At the GW (G0W0 from PBE) level, trigonal ordered In0.5Al0.5Se0.5Te0.5 (space group P3m1, #156) shows a calculated smallest direct gap of 1.115 eV.
At the HSE06@PBE level, monoclinic ordered Mg0.5Zn0.5SiN2 (space group Pc, #7) (shear strain of +3.6% between the [010] and [001] directions) shows a calculated smallest direct gap of 5.234 eV.
At the hybrid DFT (HSE06) level, a 2D slab of tungsten disulfide shows a calculated smallest direct gap of 2.304 eV.
In experiments on In0.5Ga0.5N (alloy, wurtzite, P63mc), the band gap is 1.75 eV (film, 295 K, optical absorption). According to HSE06@PBE, InGaN2 (space group P3m1) (-1.5% uniaxial strain along [11-20]) has a calculated smallest direct gap of 1.313 eV.
At the DFT-PBE level, orthorhombic ZrHf2SiO8 (space group Pmm2, #25) shows a calculated smallest direct gap of 1.790 eV.
According to PBE+D3(BJ), tetragonal ordered AlAs0.5P0.5 (space group P-4m2, #115) has a calculated smallest direct gap of 1.435 eV.
At the HSE06@PBE level, orthorhombic SnZrPb2O6 (space group Pmm2, #25) (ε_[100] = +1.5%, uniaxial) shows a calculated smallest direct gap of 3.880 eV.
According to HSE06@PBE, orthorhombic ordered Sn0.75Ge0.25O2 (space group Pmmm, #47) has a calculated smallest direct gap of 2.608 eV.